Calculated properties

hybrid DFT (HSE06) run on In3Ga4P6As (Cm), under biaxial strain of -1.5% in the (100) plane finished: calculated band gap = 1.87 eV
PET-OMAD-S (machine-learned potential) run on B2In3N4P (I-4m2) finished: softest optical mode frequency at q = 0 (negative if unstable) = -301.8 cm⁻¹
evGW0@r2SCAN run on Ba4Sr3MgGe4 (Pm), lattice parameters set to Ba4Sr3MgSi4 values finished: calculated minimum direct band gap = 0.225 eV
r2SCAN+D3(BJ) run on C4H12Br2CuN20 (P4nc) finished: mass density = 2.260 g cm⁻³, average nearest-neighbor distance = 1.235 Å, cell parameter a = 9.498 Å, c = 9.180 Å, mean radius of the first coordination shell around the bromine site = 2.600 Å
hybrid DFT (HSE06) run on orthorhombic SrRuO3 finished: density of electronic states g(E) within roughly 0.4 eV on either side of the Fermi level = 0.108 states/eV per atom, electron spin polarization in an energy window around EF = -99.81 %, highest spin magnetic moment among all atomic sites = 1.280 Bohr magnetons; vs lab value: ordered moment = 1.4 μB (for Ru, at a low temperature, by neutron diffraction, on a powder)
DFT (PBEsol) run on V11Mo (Immm) finished: softest optical mode frequency at q = 0 (negative if unstable) = 145.3 cm⁻¹
DFT (PBEsol) run on Ag2CuInS4 (I-42m), under biaxial strain of +0.8% in the (001) plane finished: elastic strain energy = 0.417 meV per atom, average in-plane normal stress (+ tensile, − compressive) = 0.366 GPa
RPA@r2SCAN run on Sc2In (I4/mmm) finished: E_f = -0.34 eV per atom
DFT (r2SCAN) run on φ-AgIn2 (I4/mcm) finished: E_f = -0.04 eV per atom
hybrid DFT (HSE06) run on SrNi3O4 (Cmmm), lattice parameters set to SrCu3O4 values finished: magnetic moment per atom = 0.25 μB per atom
r2SCAN+D3(BJ) run on RuO4 (C2/c), at a pressure of 2 GPa (remark: doubtful) finished: mh* (harmonic average over directions) = 1.969 mₑ
DFT (r2SCAN) run on SrTlO6I (P312), -3% [1-100] uniaxial strain, lateral dimensions fixed finished: elastic strain energy = 8.486 meV per atom, stress along the uniaxial loading direction (positive for tension) = -5.596 GPa
PET-OMat-S (machine-learned potential) run on Hf4AuGeC2 (P-6m2) finished: V/N = 16.3 A^3/atom
HSE06+D3(BJ) run on C5H4N2O2 (P21/m), at a pressure of 1 GPa finished: electron effective mass m* = 2.51 mₑ
MGGAC run on ZrIr6Al (P4/mmm), ε_[001] = +2%, uniaxial finished: density of electronic states g(E) within roughly 0.2 eV on either side of the Fermi level = 0.760 states/eV per atom
DFT (LDA) run on MgHg3Te4 (P-4m2) finished: V/N = 33.0 A^3/atom
DFT (PBEsol) run on Ruddlesden-Popper Ba2ZrO4 (I4/mmm) finished: VRH shear modulus G = 58.90 GPa, Hill-averaged Young's modulus = 151.6 GPa, elastic stiffness c11 = 232.6 GPa, elastic stiffness c12 = 56.79 GPa, elastic stiffness c13 = 71.17 GPa
DFT (LDA) run on HfS2Br2 (C2/m), under biaxial strain of +1.5% in the (001) plane finished: calculated band gap = 1.47 eV
hybrid DFT (HSE06) run on Pb2Hg3SnS6 (P3m1), lattice parameters set to Pb2Cd3SnS6 values finished: calculated band gap = 0.00 eV
DFT (r2SCAN) run on MnSnSb2O8 (Cmmm) (remark: not the ground state) finished: bulk modulus B = 184 GPa
MGGAC run on Hf2VS4Se2 (Cm) finished: magnetic moment per atom = 0.11 μB per atom
r2SCAN+rVV10 run on Al3B4N5As2 (Imm2) (remark: doubtful: it includes the strain energy of another functional's geometry) finished: E_f = -0.67 eV per atom
OFR2 run on SrPdSn3 (I4mm) finished: density of electronic states g(E) within roughly 0.2 eV on either side of the Fermi level = 0.340 states/eV per atom
PET-OMat-S (machine-learned potential) run on CdBeZn2S4 (I-42m) finished: E_f = -0.82 eV per atom
hybrid DFT (HSE06) run on Pd4Sn2BiSb (F222) finished: density of electronic states g(E) within roughly 0.2 eV on either side of the Fermi level = 0.381 states/eV per atom
hybrid DFT (HSE06) run on LiNbO3-type TiNiO3 (remark: not the ground state) finished: highest spin magnetic moment among all atomic sites = 1.704 Bohr magnetons; vs lab value: TiNiO3 (R-3): ordered moment = 2.25 μB (powder, for Ni, neutron diffraction)
DFT (r2SCAN) run on Na3PuO4 (Fmmm) finished: highest spin magnetic moment among all atomic sites = 3.432 Bohr magnetons
hybrid DFT (HSE06) run on Ca2TiO4 (P4122), ε_[001] = +1%, uniaxial finished: ⟨ε⊥⟩ = -0.349 %
PET-OMAD-S+D3(BJ) (machine-learned potential) run on C12H6N2O2S (P21/c) finished: V/N = 10.3 A^3/atom; vs lab value: volume = 10.99 Å³/atom (120 K, diffraction)
DFT (PBEsol) run on Na2YLaTe4 (P2/m) finished: ⟨dNN⟩ (La site, 6-fold coordination) = 3.175 Å
MVS run on Sr2Cu2O5 (Pbam) finished: density of electronic states g(E) within roughly 0.4 eV on either side of the Fermi level = 0.631 states/eV per atom
DFT (r2SCAN) run on ZrAu2Al (Fm-3m) finished: bulk modulus B = 150 GPa